Within r2SCAN+D3(BJ)-ATM, tetragonal AlP (P4_2/mnm, #136) (-1.5% biaxial strain in the (100) plane) is found to have a volume of 21.0 Å3/atom.
Cd3ZnSeTe3 (Cm) was studied in HSE06, where its volume equals 32.1 Å3/atom.
Within PBEsol, rutile SnO2 (+1% biaxial strain in the (100) plane) is found to have a volume of 12.3 Å3/atom. As measured, unstrained SnO2 (P42/mnm) has a volume of 11.91 Å³/atom (diffraction).
Within rev-vdW-DF2, TiMoC (R-3m) is found to have a volume of 12.7 Å3/atom.
hexagonal NbGe (P6_3/mmc, #194) was studied in PBEsol, where its volume equals 17.7 Å3/atom.
NiB (Cmcm) (-3% uniaxial strain along [010]) was studied in HSE06, where its volume equals 7.7 Å3/atom. Experiment gives unstrained NiB (Cmcm) a volume of 8.02 Å³/atom (diffraction).
Within PET-OMat-S (machine-learned potential), ScRhNiCd (F-43m) is found to have a volume of 16.1 Å3/atom.
Within HSE06, orthorhombic Zr3Mg (Fmmm, #69) is found to have a volume of 22.5 Å3/atom.
Within PET-OMat-S+D3(BJ) (machine-learned potential), monoclinic WMo2Se6 (Cm, #8) (at 1.5 GPa) is found to have a volume of 19.2 Å3/atom.
beta1-Ni3Si (+1% uniaxial strain along [110]) was studied in r2SCAN, where its volume equals 10.4 Å3/atom.
Within HSE06, orthorhombic TiZrSi (Fmmm, #69) is found to have a volume of 17.2 Å3/atom.
In2Al3As4Sb (Cm) was studied in LC-ωPBE, where its volume equals 25.0 Å3/atom.